Computed values

GaIn3P3Sb (Pm, No. 6), uniaxial strain ε = +0.5% along [010] | LDA | average volume per atom 25.7 Å^3/atom
V3Hf2N5 (R-3m, No. 166), (0001) in-plane biaxial strain of -0.8% | GGA-PBEsol | near-Fermi-level density of states (DOS, window half-width ≈ 0.2 eV) 0.638 states/eV per atom | average of the two in-plane principal stresses (tension taken as positive) -4.139 GPa
ZnAl (P-6m2, No. 187) | GGA-PBEsol | lowest optical phonon frequency at Γ (imaginary shown as negative) 101.7 cm⁻¹
CaB6 (Pm-3m, No. 221), (110) in-plane biaxial strain of +2.4% | rVV10 | E(ε) − E(0) 10.08 meV per atom | average of the two in-plane principal stresses (tension taken as positive) 6.374 GPa
Ir3Zr2Li3B (R3m, No. 160) | TPSS | near-Fermi-level density of states (DOS, window half-width ≈ 0.2 eV) 0.590 states/eV per atom
Zn2SeTe (P3m1, No. 156), uniaxial strain ε = +1% along [0001] | SevenNet-l3i5 (machine-learned potential) | E(ε) − E(0) 0.671 meV per atom | stress along the uniaxial loading direction (positive for tension) 0.802 GPa
LuScO3 (P-3m1, No. 164) | RPBE | electron band mass 1.21 m_0
Ga2In2Sb3P (R3m, No. 160), uniaxial strain ε = +3% along [11-20] | PET-OMAD-S (machine-learned potential) | E(ε) − E(0) 4.930 meV per atom | stress along the uniaxial loading direction (positive for tension) 1.776 GPa
marcasite-type RuAs2 (Pnnm), +1.5% uniaxial strain along [010], other dimensions held | GGA-PBEsol (remark: without LO-TO splitting) | maximum zone-center phonon frequency (no LO-TO splitting) 297 cm⁻¹
FeF2 (P42/mnm) | SevenNet-l3i5 (machine-learned potential) | G_VRH 24.48 GPa | polycrystalline Young's modulus (Hill) 68.04 GPa | ν (Hill average) 0.390 | longitudinal wave speed c_L in a polycrystal 5.778 km s⁻¹ | v_t (polycrystal) 2.455 km s⁻¹ | Debye temperature (elastic) 353.3 K; vs experiment: Debye temperature 298 K
cubic ZnS | PET-OMat-S (machine-learned potential) | average volume per atom 20.2 Å^3/atom; vs experiment: volume 20.51 Å³/atom (diffraction)
zinc-blende InAs (F-43m), +1.5% uniaxial strain along [111] | LDA | lattice parameter along the a axis 6.043 Å | ρ_calc 5.712 g/cc | average nearest-neighbour interatomic distance 2.613 Å | shortest center-to-vertex distance in the In coordination polyhedron 2.613 Å | longest In–neighbour distance in the first coordination sphere 2.627 Å | mean lateral strain ε_lat -0.360 %; vs experiment: unstrained InAs (F-43m): a = 6.059 Å; unstrained InAs (zincblende, F-43m): density 5.667 g/cm³